cubic PtSnSb (platinum tin antimonide) (P213, #198) / DFT (r2SCAN) / net moment 0.00 μB per atom
marcasite-type osmium ditelluride / DFT (r2SCAN) / net moment 0.00 μB per atom
cubic Be3Sc2F12 (beryllium scandium fluoride) (P213, #198) / PBE0 / net moment 0.00 μB per atom
tetragonal SrMnCl4 (strontium manganese chloride) (I41/a, #88) / r2SCAN+U / net moment 0.00 μB per atom
triclinic P2S8 (P1, #1) / DFT (r2SCAN) / net moment 0.00 μB per atom
rhombohedral LiNi3Si2O8 (R-3m, #166) / r2SCAN+U / net moment 0.36 μB per atom
monoclinic NiCr2Se4 (nickel chromium selenide) (C2/m, #12) / DFT (r2SCAN) / net moment 0.00 μB per atom
tetragonal La-Ni-Sn compound LaNi4Sn2 (I4/mcm, #140) / r2SCAN+rVV10 / net moment 0.00 μB per atom
tetragonal KNa2ZnH5 (potassium sodium zinc hydride) (I4/mcm, #140) / DFT (r2SCAN) / net moment 0.00 μB per atom
cubic Li-Y-Pd-Sn compound LiYPdSn (F-43m, #216) / hybrid DFT (HSE06) / net moment 0.00 μB per atom
rhombohedral Nb-Be compound NbBe3 (R-3m, #166) / DFT (r2SCAN) / net moment 0.00 μB per atom
orthorhombic Cs2CrS2 (cesium chromium sulfide) (Ibam, #72) / r2SCAN+rVV10 / net moment 0.00 μB per atom
CoFeO3 (R-3) / DFT-PBE / net moment 0.00 μB per atom
orthorhombic Yb2SiO4 (Fddd, #70) / DFT (r2SCAN) / net moment 0.00 μB per atom
tetragonal Ni-Ga compound Ni11Ga9 (P4/m, #83) / DFT (r2SCAN) / net moment 0.00 μB per atom
orthorhombic LiGaSiO4 (C2221, #20) / DFT (r2SCAN) / net moment 0.00 μB per atom
cubic LaPtSb (lanthanum platinum antimonide) (F-43m, #216) / DFT (r2SCAN) / net moment 0.00 μB per atom
orthorhombic Pd-Al compound Pd2Al (Pnma, #62) / DFT-PBE / net moment 0.00 μB per atom
hexagonal Th-Co-Al compound ThCoAl (P-62m, #189) / DFT-PBE / net moment 0.00 μB per atom
monoclinic Mn2GeO6 (P21/c, #14) / DFT (r2SCAN) / net moment 0.00 μB per atom
tetragonal EuIrGe3 (europium iridium germanide) (I4mm, #107) / DFT (r2SCAN) / net moment 0.00 μB per atom [observed: saturation moment per atom = 1.4 μB (single crystal, in a saturating field, high-field magnetization)]
tetragonal cuprous sulfide (P42/mnm, #136) / r2SCAN+rVV10 / net moment 0.00 μB per atom
NaBeCl3 (C2/m) / r2SCAN0 / net moment 0.00 μB per atom
tetragonal NiReF6 (nickel rhenium fluoride) (I4/m, #87) / r2SCAN+U / net moment 0.00 μB per atom